First-principles data

| Crystal | Space group | Case | experimental value | Method | Remark | Result |
|---|---|---|---|---|---|---|
| SnGaZn₅ | P4/mmm | - | - | DFT-HSE06 | - | volume 18.6 Å³ per atom |
| YNiGa2 | R-3m | - | - | PET-OMat-S (machine-learned potential) | - | elastic constant C44 53.19 GPa; isotropic Poisson ratio (VRH) 0.287; longitudinal wave velocity of the polycrystalline aggregate 4.758 km/s; polycrystalline transverse sound velocity 2.601 km/s; θ_D^el 327.7 K |
| AlNaSe₂ | I4̄2d | - | AlNaSe2 (C2/c): volume = 24.88 Å³/atom (diffraction) | N12 | - | volume 25.7 Å³ per atom |
| Sn₂Fe | Fmmm | - | Sn2Fe (I4/mcm): volume = 18.92 Å³/atom (295 K, diffraction) | SevenNet-l3i5 (machine-learned potential) | - | volume 19.2 Å³ per atom |
| Mn₃HgS₂Te₂ | Cm | - | - | DFT-r2SCAN | - | net magnetization 0.00 μB per atom |
| MoNaLiO₄ | I4̄ | - | - | DFT-r2SCAN | - | wavenumber of the lowest-lying optical phonon at the Brillouin zone centre (negative if imaginary) 132.4 cm⁻¹; one-third of the trace of the high-frequency dielectric tensor 2.501; zero-frequency electronic refractive index (directional average) 1.582; refractive index difference n_e − n_o 0.036 |
| CaPbSO6 | P312 | - | - | vdW-DF2 | - | volume 13.4 Å³ per atom |
| VRuPtPd | Pmmm | on the lattice of TaRuPtPd | - | DFT-HSE06 | - | computed energy gap 0.00 eV |
| GaRu₂Hf | P4/mmm | - | - | DFT-PBEsol | - | resistivity ρ at 300 K 11.6 μΩ cm |
| MoS₂ | R3̄m | same cell size and shape as HfS₂ | - | rVV10+SOC | doubtful | net magnetization 0.25 μB per atom |
| ZrGe₂O₆ | P3̄1m | - | - | r2SCAN+D3(BJ)-ATM | - | total (electronic + ionic) dielectric constant 20.1 |
| L12 Pt₃Cr | - | biaxially strained by -0.75% in the (001) plane | - | WC | doubtful | average Fermi velocity 2.910 10⁵ m/s |
| TaAu₃Te₄ | P4̄3m | - | - | mBJ | - | directional harmonic mean hole mass ⟨1/m_h*⟩⁻¹ 0.358 m0 |
| V5Mo | P-3m1 | +1.2% biaxial strain in the (0001) plane | - | PET-OMAD-S (machine-learned potential) | - | volume 13.4 Å³ per atom |
| Cd₂GeS₄ | I4̄ | - | - | DFT-PBEsol | without LO-TO splitting | highest Γ-point phonon frequency 378 cm⁻¹ |
| D022 AlNi₃ | - | - | - | AM05 | - | mean density of states in a window of roughly ±0.2 eV centred on E_F 1.242 states/eV per atom; average Fermi velocity 1.851 10⁵ m/s |
| PbHgBr2I2 | C2/m | - | - | MACE-MPA-0+D3(BJ) (machine-learned potential) | - | E_form -0.86 eV per atom |
| AlZnMg | F4̄3m | - | - | DFT-PBEsol | - | incompressibility 60 GPa |
| NbZrAs | I4/mmm | same cell size and shape as ZrNbSb | - | DFT-PBEsol | - | mean density of states in a window of roughly ±0.2 eV centred on E_F 0.578 states/eV per atom |
| Al₂ZnW | I4̄m2 | external pressure of 10 GPa | - | DFT-HSE06 | - | volume 13.8 Å³ per atom |
| HfTeH₂ | R3m | - | - | DFT-PBEsol | doubtful | one-third of the trace of the high-frequency dielectric tensor 23.36; zero-frequency electronic refractive index (directional average) 4.834 |
| PbSn₄GeS₂Te₄ | Cm | - | - | DFT-r2SCAN | - | volume 30.3 Å³ per atom |
| La₂S₂Te | P3̄m1 | - | - | DFT-r2SCAN | - | E_form -2.36 eV per atom |
| NiPt₂Mg | Cmmm | under +4.5% shear between [010] and [100] | - | DFT (LDA) | - | mean density of states in a window of roughly ±0.2 eV centred on E_F 1.015 states/eV per atom; average Fermi velocity 3.447 10⁵ m/s; maximum local spin moment 0.000 μB |
| SnAl₂MgO₆ | R3 | - | - | DFT-HSE06 | - | computed energy gap 5.16 eV |
| CdAg₂GeS₄ | I4̄2m | ε_[100] = +1%, uniaxial | - | DFT-PBEsol | - | volume 22.3 Å³ per atom |
| VHfI₆ | C2/m | biaxially strained by +1.5% in the (0001) plane | - | r2SCAN+D3(BJ)-ATM | - | net magnetization 0.00 μB per atom |
| Tl₂KRbS₂ | Pm | - | - | DFT-PBEsol | - | highest phonon frequency at q = 0 for the cell used in the calculation 220.0 cm⁻¹; RbTlS–KTlS mixing energy (P3m1 endmembers as reference) 0.619 meV per atom |
| Hg3STe2 | Imm2 | - | - | DFT-PBEsol | - | Voigt–Reuss–Hill shear modulus 14.38 GPa; polycrystalline Young's modulus (Hill) 39.11 GPa; isotropic Poisson ratio (VRH) 0.360; longitudinal wave velocity of the polycrystalline aggregate 2.885 km/s; polycrystalline transverse sound velocity 1.350 km/s; θ_D^el 143.8 K |
| Pt₄Si₃Ge | Pm | ε_[001] = -3%, uniaxial | - | DFT-r2SCAN | - | unit cell dimension a 5.700 angstrom; cell length b 3.682 angstrom; length of lattice vector c 5.828 angstrom; mass per unit volume 12.72 g/cm3; mean NN distance 2.420 angstrom; shortest Pt–neighbor distance in the first coordination shell 2.398 angstrom |
| Pb₃BaSe₄ | Cmmm | - | - | DFT-PBEsol | - | volume 30.1 Å³ per atom |
| CrHf₅ | P4/mmm | - | - | PET-OMat-S (machine-learned potential) | - | volume 20.6 Å³ per atom |